First-principles data

crystal, symmetry, system, experiment, functional, result
Hf1 S2 Sn1 Te2, "P3m1, trigonal", -0.5% biaxial strain in the (0001) plane, -, PBE+D3(BJ), atomic volume 26.2 A^3/atom
Ge1 Sn2, "P-3m1, trigonal", at 4.5 GPa, -, r²SCAN, density of states within about 0.2 eV of the Fermi energy 0.043 states/eV per atom
ordered Zr0.5Ti0.5O2, "Pmmn, orthorhombic", -, -, GGA-PBE, electron effective mass 0.97 mₑ
C1 Ge5, "I-4m2, tetragonal", -, -, PBEsol+SOC, density of states within about 0.2 eV of the Fermi energy 0.109 states/eV per atom
rock-salt AgBr, -, at 3 GPa, AgBr (Fm-3m) at ambient pressure: volume = 24.07 Å³/atom (diffraction), r²SCAN, atomic volume 22.8 A^3/atom
Cd3 O8 Sn3 Zn2, "C2, monoclinic", -, -, GGA-PBEsol, calculated band-gap energy 0.75 eV
Cl1 Mn2 P1, "Cm, monoclinic", -, -, GGA-PBEsol, shortest center-to-vertex distance in the P coordination polyhedron 2.191 Å; distance from P to its farthest first-shell neighbor 2.309 Å
W2SeTe3, P3m1, -, -, PBE0, calculated band-gap energy 1.83 eV
Mo1 Nb1 S4, "P-6m2, hexagonal", -, -, PBE+D3(BJ), atomic volume 17.9 A^3/atom
Fe3 Ni2 Pt1, "C2/m, monoclinic", -, -, EAM (force field), bulk modulus K 162 GPa
Bi4SeTe5, -, "sheet, +3.6% uniaxial strain in its plane, at right angles to a shortest lattice vector", -, GGA-PBEsol, in-plane lateral strain -0.767 %
MgHgSe2, R3m, -, -, GGA-PBE, lowest optical-branch frequency at the BZ center (negative for an imaginary mode) 33.32 cm^-1